DFT (PBEsol) run on Co₃CuAl₄ (P2/m), uniaxial [001] strain of +2.4% finished: mean atomic volume = 12.1 A^3/atom
DFT (r2SCAN) run on dimanganese nitride (P4₂/mnm) finished: mean atomic volume = 10.6 A^3/atom
DFT (r2SCAN) run on Nb5CN4 (R-3m) finished: mean atomic volume = 10.9 A^3/atom
DFT (r2SCAN) run on Ba₂CuPd₃Zn₄ (C222), uniaxial [100] strain of -1% finished: mean atomic volume = 20.8 A^3/atom
DFT (r2SCAN) run on NbCo6Mo (P4/mmm) (remark: doubtful) finished: mean atomic volume = 11.8 A^3/atom
DFT (PBEsol) run on SnPb2STe2 (C2/m), Immm order (remark: doubtful: it relaxed to a cell whose proportions differ from the given one's by over 8%) finished: mean atomic volume = 30.2 A^3/atom
r2SCAN+D3(BJ) run on SiSSe (Ima2) finished: mean atomic volume = 26.4 A^3/atom
SevenNet-l3i5 (machine-learned potential) run on Hf₂TiCrN₄ (Imma) finished: mean atomic volume = 10.6 A^3/atom
DFT (PBEsol) run on W₆CoPtNi₄ (Amm2), (100) in-plane biaxial strain of -1.5% finished: mean atomic volume = 13.0 A^3/atom
DFT (PBEsol) run on Cd₅SSeTe₃ (R3m), R3m chemical order, 14% hetero-pairs finished: mean atomic volume = 31.0 A^3/atom
DFT (PBEsol) run on TaVPd (P4mm) finished: mean atomic volume = 15.1 A^3/atom
DFT-LDA run on HfSnSe4 (P-3m1), +2% biaxial strain in the (0001) plane finished: mean atomic volume = 24.7 A^3/atom
DFT (r2SCAN) run on Ru₂BiO₆ (P3̄1m), (0001) in-plane biaxial strain of +2% finished: mean atomic volume = 12.7 A^3/atom
DFT (r2SCAN) run on AgCd₂AlTe₄ (I4̄2m) finished: mean atomic volume = 32.9 A^3/atom
hybrid DFT (HSE06) run on triclinic magnesium pyrovanadate, (001) in-plane biaxial strain of +1.5% finished: mean atomic volume = 12.3 A^3/atom [experiment: unstrained Mg2V2O7 (P-1): volume = 12.13 Å³/atom (diffraction)]
DFT-LDA run on Zr6C2N (P-31m) finished: mean atomic volume = 16.1 A^3/atom
DFT (PBEsol) run on MnCu₄S₅ (I4̄), (001) in-plane biaxial strain of -2% finished: mean atomic volume = 16.7 A^3/atom
DFT (r2SCAN) run on YScGa₂O₆ (P3̄) finished: mean atomic volume = 11.6 A^3/atom
GFN1-xTB (tight binding) run on Sn2SiGe2 (R3m), -2.4% biaxial strain in the (0001) plane finished: mean atomic volume = 26.6 A^3/atom
SevenNet-0+D3(BJ) (machine-learned potential) run on Ca₄PbBi₂O₂ (Pmm2) finished: mean atomic volume = 24.4 A^3/atom
rVV10 run on C₆H₁₁NO₂ (P1̄), uniaxial [010] strain of +1.5% finished: mean atomic volume = 7.7 A^3/atom [experiment: unstrained C6H11NO2 (P-1): volume = 8.07 Å³/atom (293 K, diffraction)]
DFT (PBEsol) run on Al5Pt4Mn (P4/mmm) finished: mean atomic volume = 13.9 A^3/atom
PET-OMat-S (machine-learned potential) run on uranium oxysulfide (P4/nmm) finished: mean atomic volume = 16.2 A^3/atom [experiment: volume = 16.43 Å³/atom (100 K, diffraction)]
DFT (PBEsol) run on Hf₆ZnBi₂ (P6̄2m) finished: mean atomic volume = 21.4 A^3/atom